First-principles data

* BiScAl$_{2}$N$_{4}$ (R$\bar{3}$m): PET-OMAD-S (machine-learned potential) Hill shear modulus 117.4 GPa, Young's modulus (Voigt–Reuss–Hill average) 295.2 GPa, second-order elastic constant C$_{11}$ 363.5 GPa, second-order elastic constant C$_{12}$ 130.8 GPa, second-order elastic constant C$_{13}$ 109.3 GPa, second-order elastic constant C$_{33}$ 402.4 GPa
* BeHg$_{3}$Te$_{4}$ (P$\bar{4}$3m): PET-OMAD-S (machine-learned potential) Hill shear modulus 15.45 GPa, Young's modulus (Voigt–Reuss–Hill average) 41.73 GPa, highest Γ-point phonon frequency of the simulation cell 403.7 cm^-1, energy relative to the composition-weighted average of HgTe and BeTe in their F$\bar{4}$3m forms 22.34 meV atom⁻¹, ν$_{VRH}$ 0.351, polycrystalline longitudinal sound velocity 2.988 km/s
* β-Li$_{3}$Sb, at 4.5 GPa: DFT (PBEsol) Hill shear modulus 37.00 GPa, Young's modulus (Voigt–Reuss–Hill average) 89.16 GPa, second-order elastic constant C$_{11}$ 71.37 GPa, second-order elastic constant C$_{12}$ 39.88 GPa, second-order elastic constant C$_{44}$ 64.75 GPa
* CdZn2S2Te (P3m1): Stillinger-Weber (force field) Hill shear modulus 37.96 GPa, Young's modulus (Voigt–Reuss–Hill average) 98.82 GPa, second-order elastic constant C$_{11}$ 153.0 GPa, second-order elastic constant C$_{12}$ 65.47 GPa, second-order elastic constant C$_{13}$ 48.36 GPa, second-order elastic constant C$_{33}$ 124.1 GPa
* Hf$_{2}$VCN$_{2}$ (P3m1): PET-OMat-S (machine-learned potential) Hill shear modulus 158.3 GPa, Young's modulus (Voigt–Reuss–Hill average) 389.4 GPa, second-order elastic constant C$_{11}$ 450.3 GPa, second-order elastic constant C$_{12}$ 148.1 GPa, second-order elastic constant C$_{13}$ 133.6 GPa, second-order elastic constant C$_{33}$ 430.2 GPa
* rocksalt NaH: DFT (PBE) Hill shear modulus 19.68 GPa, Young's modulus (Voigt–Reuss–Hill average) 46.21 GPa, second-order elastic constant C$_{11}$ 44.78 GPa, second-order elastic constant C$_{12}$ 13.09 GPa, second-order elastic constant C$_{44}$ 22.74 GPa
* rocksalt CsH (Fm$\bar{3}$m): DFT (PBEsol) Hill shear modulus 7.53 GPa, Young's modulus (Voigt–Reuss–Hill average) 18.15 GPa, second-order elastic constant C$_{11}$ 26.49 GPa, second-order elastic constant C$_{12}$ 2.11 GPa, second-order elastic constant C$_{44}$ 5.40 GPa, highest Γ-point phonon frequency of the simulation cell 489.7 cm^-1
* rocksalt NaBr: DFT (PBE) Hill shear modulus 11.35 GPa, Young's modulus (Voigt–Reuss–Hill average) 28.56 GPa, second-order elastic constant C$_{11}$ 39.22 GPa, second-order elastic constant C$_{12}$ 9.91 GPa, second-order elastic constant C$_{44}$ 9.56 GPa [measured: shear modulus = 11 GPa (cubic, 293 K, polycrystal average from single-crystal data), Young's modulus = 28 GPa (cubic, 293 K, polycrystalline average calculated from single-crystal elastic data), C11 = 38.7 GPa (rock-salt, single crystal, 293 K), C12 = 9.7 GPa (rock-salt, single crystal, 293 K), C44 = 9.9 GPa (NaCl structure, single crystal, 298 K, adiabatic, ultrasonic)]
* Si, at 4 GPa: DFT (PBE) Hill shear modulus 64.04 GPa, Young's modulus (Voigt–Reuss–Hill average) 159.8 GPa, second-order elastic constant C$_{11}$ 170.0 GPa, second-order elastic constant C$_{12}$ 73.50 GPa, second-order elastic constant C$_{44}$ 77.39 GPa [measured: Si (Fd-3m) at ambient pressure: shear modulus = 65 GPa (single crystal, approximate), Young's modulus = 161 GPa (polycrystal, polysilicon); Si (diamond structure, Fd-3m) at ambient pressure: C11 = 167.4 GPa (elastic wave velocity); Si (diamond, Fd-3m): C44 = 79.62 GPa (298 K, p-type, 410 ohm cm, ultrasound); Si (diamond, Fd-3m) at ambient pressure: C12 = 63.9 GPa (300 K)]
* fluorite-type HgF$_{2}$: DFT (PBE) Hill shear modulus 11.78 GPa, Young's modulus (Voigt–Reuss–Hill average) 33.81 GPa, second-order elastic constant C$_{11}$ 134.8 GPa, second-order elastic constant C$_{12}$ 62.80 GPa, second-order elastic constant C$_{44}$ 4.27 GPa
* K$_{2}$CaF$_{4}$ (I4/mmm): SevenNet-l3i5 (machine-learned potential) Hill shear modulus 20.47 GPa, Young's modulus (Voigt–Reuss–Hill average) 51.72 GPa, second-order elastic constant C$_{11}$ 79.62 GPa, second-order elastic constant C$_{12}$ 10.63 GPa, second-order elastic constant C$_{13}$ 19.03 GPa, second-order elastic constant C$_{33}$ 71.20 GPa
* HfZrAlN$_{3}$ (I4mm): PET-OMAD-S (machine-learned potential) Hill shear modulus 164.4 GPa, Young's modulus (Voigt–Reuss–Hill average) 401.7 GPa, second-order elastic constant C$_{11}$ 460.2 GPa, second-order elastic constant C$_{12}$ 146.7 GPa, second-order elastic constant C$_{13}$ 121.6 GPa, second-order elastic constant C$_{33}$ 465.4 GPa
* rocksalt ZrC, at 3 GPa: PET-OMAD-S (machine-learned potential) Hill shear modulus 142.8 GPa, Young's modulus (Voigt–Reuss–Hill average) 354.6 GPa, second-order elastic constant C$_{11}$ 507.0 GPa, second-order elastic constant C$_{12}$ 90.07 GPa, second-order elastic constant C$_{44}$ 110.3 GPa, ν$_{VRH}$ 0.242 [measured: ZrC (Fm-3m) at ambient pressure: Young's modulus = 400 GPa (ceramic, typical value), Poisson's ratio = 0.2; ZrC (cubic, Fm-3m) at ambient pressure: shear modulus = 170 GPa (293 K, polycrystal average from single-crystal data), C11 = 472 GPa (single crystal, 298 K), C12 = 98.7 GPa (single crystal, 298 K); ZrC (rock salt (B1), Fm-3m) at ambient pressure: C44 = 160 GPa]
* zinc-blende CdTe (F-43m): PET-OMAD-S (machine-learned potential) Hill shear modulus 13.57 GPa, Young's modulus (Voigt–Reuss–Hill average) 36.66 GPa, second-order elastic constant C$_{11}$ 51.54 GPa, second-order elastic constant C$_{12}$ 35.43 GPa, second-order elastic constant C$_{44}$ 19.25 GPa, ν$_{VRH}$ 0.350 [measured: shear modulus = 14.2 GPa, Young's modulus = 37 GPa (zincblende), C11 = 53.3 GPa (cubic, single crystal, 300 K, ultrasonic or resonance frequency), C12 = 36.5 GPa (zinc blende), C44 = 20.2 GPa (300 K), Poisson's ratio = 0.41 (zincblende)]
* rhombohedral GeTe, -2% biaxial strain in the (0001) plane: DFT (PBEsol) Hill shear modulus 34.34 GPa, Young's modulus (Voigt–Reuss–Hill average) 82.34 GPa, second-order elastic constant C$_{11}$ 107.0 GPa, second-order elastic constant C$_{12}$ 19.36 GPa, second-order elastic constant C$_{13}$ 28.84 GPa, second-order elastic constant C$_{33}$ 55.94 GPa [measured: unstrained GeTe (R3m): shear modulus = 23.4 GPa (ultrasonic pulse-echo time of flight), Young's modulus = 50.9 GPa (resonant ultrasound spectroscopy at room temperature)]
* CaWO4 (I41/amd): PET-OMAD-S (machine-learned potential) Hill shear modulus 27.13 GPa, Young's modulus (Voigt–Reuss–Hill average) 72.82 GPa, second-order elastic constant C$_{11}$ 147.9 GPa, second-order elastic constant C$_{12}$ 34.32 GPa, second-order elastic constant C$_{13}$ 45.61 GPa, second-order elastic constant C$_{33}$ 144.5 GPa [measured: CaWO4 (I41/a): Young's modulus = 96 GPa; CaWO4 (tetragonal, I41/a): shear modulus = 37.18 GPa (295 K, Hill average of single-crystal elastic constants)]
* hexagonal close-packed Mg, at 0.5 GPa: PET-OMAD-S (machine-learned potential) Hill shear modulus 20.45 GPa, Young's modulus (Voigt–Reuss–Hill average) 51.91 GPa, second-order elastic constant C$_{11}$ 65.96 GPa, second-order elastic constant C$_{12}$ 26.95 GPa, second-order elastic constant C$_{13}$ 20.06 GPa, second-order elastic constant C$_{33}$ 71.32 GPa [measured: Mg (P63/mmc) at ambient pressure: shear modulus = 17.4 GPa (300 K), C12 = 26.24 GPa (single crystal, 298 K, adiabatic, ultrasonic pulse), C13 = 20.8 GPa (single crystal, 298 K, adiabatic); Mg (hcp, P63/mmc) at ambient pressure: C11 = 59.4 GPa (single crystal, 300 K, adiabatic); Mg (hexagonal, P63/mmc) at ambient pressure: Young's modulus = 45 GPa, C33 = 61 GPa (single crystal, 298 K, adiabatic)]
* In$_{4}$AsN$_{3}$ (P$\bar{4}$3m): PET-OMAD-S (machine-learned potential) Hill shear modulus 34.07 GPa, Young's modulus (Voigt–Reuss–Hill average) 91.85 GPa, highest Γ-point phonon frequency of the simulation cell 469.7 cm^-1, energy relative to the composition-weighted average of InAs and InN in their F$\bar{4}$3m forms 166.3 meV atom⁻¹, ν$_{VRH}$ 0.348, empirically predicted hardness H$_{V}$ 5.144 GPa
* Li$_{2}$HI (P4/mmm): DFT (PBEsol) Hill shear modulus 16.01 GPa, Young's modulus (Voigt–Reuss–Hill average) 39.10 GPa, highest Γ-point phonon frequency of the simulation cell 461.2 cm^-1, ν$_{VRH}$ 0.221, polycrystalline longitudinal sound velocity 3.897 km/s, polycrystalline transverse sound velocity 2.332 km/s
* AlSb, -3% biaxial strain in the (110) plane: DFT (PBEsol) Hill shear modulus 29.12 GPa, Young's modulus (Voigt–Reuss–Hill average) 75.68 GPa, energy relative to the unstrained structure 17.89 meV atom⁻¹, mean in-plane stress σ$_{∥}$ (positive = tensile) -3.338 GPa, ν$_{VRH}$ 0.299 [measured: unstrained AlSb (F-43m): shear modulus = 33 GPa (polycrystal, 298 K), Young's modulus = 83 GPa (polycrystal, 298 K), Poisson's ratio = 0.268 (isotropic average of measured elastic constants)]
* CuPd$_{3}$ (Pm$\bar{3}$m): PET-OMAD-S (machine-learned potential) Hill shear modulus 48.31 GPa, Young's modulus (Voigt–Reuss–Hill average) 133.0 GPa, highest Γ-point phonon frequency of the simulation cell 238.0 cm^-1, mixing energy relative to Pd and Cu in the Fm$\bar{3}$m structure -52.06 meV atom⁻¹, ν$_{VRH}$ 0.377, polycrystalline longitudinal sound velocity 4.608 km/s
* HfMoTi2N4 (P4mm): SevenNet-0 (machine-learned potential) Hill shear modulus 84.19 GPa, Young's modulus (Voigt–Reuss–Hill average) 228.3 GPa, second-order elastic constant C$_{11}$ 418.4 GPa, second-order elastic constant C$_{12}$ 296.6 GPa, second-order elastic constant C$_{13}$ 145.2 GPa, second-order elastic constant C$_{33}$ 397.1 GPa
* vacancy-ordered double perovskite rubidium hexachloroplatinate (Fm-3m): DFT (PBEsol) Hill shear modulus 8.03 GPa, Young's modulus (Voigt–Reuss–Hill average) 20.24 GPa, second-order elastic constant C$_{11}$ 22.49 GPa, second-order elastic constant C$_{12}$ 9.79 GPa, second-order elastic constant C$_{44}$ 9.40 GPa
* TaNbSi (P3m1): PET-OMAD-S (machine-learned potential) Hill shear modulus 54.26 GPa, Young's modulus (Voigt–Reuss–Hill average) 146.8 GPa, second-order elastic constant C$_{11}$ 230.4 GPa, second-order elastic constant C$_{12}$ 103.8 GPa, second-order elastic constant C$_{13}$ 145.0 GPa, second-order elastic constant C$_{33}$ 275.9 GPa
* WHfN$_{2}$ (P$\bar{6}$m2): PET-OMAD-S (machine-learned potential) Hill shear modulus 187.3 GPa, Young's modulus (Voigt–Reuss–Hill average) 462.9 GPa, second-order elastic constant C$_{11}$ 559.3 GPa, second-order elastic constant C$_{12}$ 133.9 GPa, second-order elastic constant C$_{13}$ 164.8 GPa, second-order elastic constant C$_{33}$ 579.5 GPa
* xenotime-type LuAsO$_{4}$: DFT (PBEsol) Hill shear modulus 64.15 GPa, Young's modulus (Voigt–Reuss–Hill average) 168.0 GPa, second-order elastic constant C$_{11}$ 257.9 GPa, second-order elastic constant C$_{12}$ 46.54 GPa, second-order elastic constant C$_{13}$ 100.6 GPa, second-order elastic constant C$_{33}$ 340.6 GPa
* rocksalt ZrN (Fm$\bar{3}$m): PET-OMAD-S (machine-learned potential) Hill shear modulus 134.1 GPa, Young's modulus (Voigt–Reuss–Hill average) 339.1 GPa, second-order elastic constant C$_{11}$ 530.4 GPa, second-order elastic constant C$_{12}$ 94.75 GPa, second-order elastic constant C$_{44}$ 95.86 GPa, ν$_{VRH}$ 0.265 [measured: shear modulus = 157 GPa (cubic rocksalt), Young's modulus = 510 GPa (fcc), C11 = 471 GPa (295 K, neutron scattering), C12 = 88 GPa (295 K, neutron scattering), C44 = 138 GPa (295 K, neutron scattering), Poisson's ratio = 0.25]
* CoMoSi$_{4}$ (P4/mmm): MACE-MPA-0 (machine-learned potential) Hill shear modulus 100.6 GPa, Young's modulus (Voigt–Reuss–Hill average) 264.3 GPa, second-order elastic constant C$_{11}$ 347.6 GPa, second-order elastic constant C$_{12}$ 189.8 GPa, second-order elastic constant C$_{13}$ 145.2 GPa, second-order elastic constant C$_{33}$ 484.9 GPa
* ordered Ga$_{0.5}$Al$_{0.5}$P (P3m1): DFT (PBEsol) Hill shear modulus 47.80 GPa, Young's modulus (Voigt–Reuss–Hill average) 120.9 GPa, second-order elastic constant C$_{11}$ 155.8 GPa, second-order elastic constant C$_{12}$ 57.01 GPa, second-order elastic constant C$_{13}$ 40.99 GPa
* zincblende CdS: DFT (PBE) Hill shear modulus 17.51 GPa, Young's modulus (Voigt–Reuss–Hill average) 47.40 GPa, ΔE relative to the WZ phase 1.10 meV atom⁻¹, ν$_{VRH}$ 0.354, polycrystalline longitudinal sound velocity 4.096 km/s [measured: CdS (P63mc): shear modulus = 15 GPa, Poisson's ratio = 0.38, longitudinal speed of sound = 4.25 km/s (single crystal, low temperature, resonant Brillouin scattering); CdS (hexagonal, P63mc): Young's modulus = 42 GPa (293 K, polycrystal average from single-crystal data)]
* rocksalt BaSe: DFT (PBEsol) Hill shear modulus 22.79 GPa, Young's modulus (Voigt–Reuss–Hill average) 57.55 GPa, second-order elastic constant C$_{11}$ 93.52 GPa, second-order elastic constant C$_{12}$ 13.78 GPa, second-order elastic constant C$_{44}$ 15.39 GPa
* BaMg$_{2}$Bi$_{2}$ (P$\bar{3}$m1): PET-OMAD-S (machine-learned potential) Hill shear modulus 19.88 GPa, Young's modulus (Voigt–Reuss–Hill average) 49.40 GPa, second-order elastic constant C$_{11}$ 58.56 GPa, second-order elastic constant C$_{12}$ 17.90 GPa, second-order elastic constant C$_{13}$ 20.10 GPa, second-order elastic constant C$_{33}$ 54.23 GPa